NaCl-type lanthanum monoselenide was studied in r²SCAN0, where its volume equals 28.2 Å³/atom. Experimentally, it has a volume of 27.82 Å³/atom (diffraction).

Within r²SCAN+D4, tetragonal InPS4 (#82) is found to have a volume of 24.2 Å³/atom. In experiments on it, the volume is 23.87 Å³/atom (diffraction).

monoclinic potassium triborate (KB3O5) (#14) was studied in r²SCANh, where its volume equals 12.0 Å³/atom.

Within r²SCAN0, green phase BaTm2CuO5 is found to have a volume of 13.0 Å³/atom. As measured, it has a volume of 13.28 Å³/atom (diffraction).

Ni3Sn-type lanthanum trialuminide (#194) was studied in SCAN, where its volume equals 22.2 Å³/atom.

tetragonal zirconium silicate (ZrSiO4) (#141) was studied in r²SCAN+rVV10, where its volume equals 10.9 Å³/atom. As measured, ZrSiO4 (I41/amd) has a volume of 10.88 Å³/atom (diffraction).

Within LAK, monoclinic tantalum trichloride (TaCl3) (#12) is found to have a volume of 24.1 Å³/atom. Experimentally, TaCl3 (Fd-3m) has a volume of 41.17 Å³/atom (diffraction).

Within r²SCANh, orthorhombic I (Cmce) is found to have a volume of 44.5 Å³/atom. In the lab, it shows a volume of 41.15 Å³/atom (100 K, diffraction).